Q: What does DFT (PBE) give for InGaSe$_{3}$ [R3c]?
A: The ρ is 5.709 g/cm^3, the ⟨d$_{NN}$⟩ is 2.576 Å, the cell length a is 6.806 Å, the unit cell dimension c is 18.34 Å and the average of the 4 shortest interatomic distances from the Se site is 2.734 Å.

Q: What does vdW-DF-cx give for Hf$_{2}$Al$_{3}$C$_{4}$ [P6$_{3}$/mmc]?
A: The calculated bandgap is 0.00 eV.

Q: What does PET-MAD-S 1.6 (machine-learned potential) give for delta-AuSn (-1% [11-20] uniaxial strain)?
A: The volume is 22.9 Å3/atom.
Measurements on unstrained AuSn (P63/mmc) find a volume of 22.35 Å³/atom (diffraction).

Q: What does DFT (PBE) give for InGaSb$_{2}$ [P3m1]?
A: The E$_{f}$ is -0.11 eV/atom.

Task: estimate the DFT (PBEsol) result for Hf2ZrTiO8 [Cm].
Answer: direction-averaged hole mass m$_{h}$ (harmonic mean) 2.946 m₀

Q: What does DFT (LDA) give for CsRbSnF$_{6}$ [P3m1]?
A: The volume is 16.6 Å3/atom.

Q: What does PBE+U give for Cs$_{2}$MnZnF$_{6}$ [P4/mmm]?
A: The maximum local spin moment is 4.670 Bohr magnetons.

Q: What does DFT (PBE) give for Ba$_{2}$SbI [P4/mmm] ((001) biaxial strain, ε$_{∥}$ = +2.4%, ε$_{⊥}$ = 0) (remark: doubtful)?
A: The density of states N(E) averaged over approximately E$_{F}$ ± 0.2 eV is 0.126 states/eV per atom.

Q: What does DFT (r2SCAN) give for cubic strontium fluoride?
A: The minimum optical phonon frequency ω$_{min}$ at the Γ point (imaginary modes negative) is 221.7 1/cm and the orientationally averaged electronic relative permittivity ε$_{r}$,∞ is 2.159.
In the lab, SrF2 (Fm-3m) shows an electronic permittivity of 2.08 (square of refractive index, labelled sodium D line).

Q: What does DFT (PBE) give for fluorite-type strontium chloride?
A: The minimum optical phonon frequency ω$_{min}$ at the Γ point (imaginary modes negative) is 126.3 1/cm and the orientationally averaged electronic relative permittivity ε$_{r}$,∞ is 2.880.
In experiments on it, the electronic permittivity is 2.72 (fluorite).

Task: estimate the PBE+D3(BJ) result for Al$_{4}$S$_{3}$Se$_{3}$ [P2/m] (-0.75% [100] uniaxial strain).
Answer: maximum first-shell Se–neighbour separation r$_{max}$ 2.710 Å and mean lateral strain ε$_{lat}$ 0.172 %

Task: estimate the PW91 result for an isolated sheet of ZrTiSe$_{2}$Te$_{2}$ (+3% equibiaxial in-plane strain).
Answer: work function Φ 4.98 eV

Task: estimate the DFT (PBEsol) result for Cd$_{2}$SeTe [R3m] ((0001) in-plane biaxial strain of -3.6%).
Answer: lattice strain perpendicular to the (0001) planes 3.247 %

Q: What does DFT (PBEsol) give for SrCo$_{2}$Ge$_{2}$ [I4/mmm] (fixed LaCo$_{2}$Ge$_{2}$ cell)?
A: The ⟨d$_{NN}$⟩ is 2.487 Å and the average of the 16 shortest interatomic distances from the Sr site is 3.214 Å.

Q: What does DFT (r2SCAN) give for Na6SiWO8 [P2]?
A: The effective mass of electrons is 3.60 m₀.

Task: estimate the SCAN result for BaCaZr$_{2}$O$_{6}$ [I-42m] (fixed BaSrZr$_{2}$O$_{6}$ cell) (remark: doubtful).
Answer: direction-averaged hole mass m$_{h}$ (harmonic mean) 1.450 m₀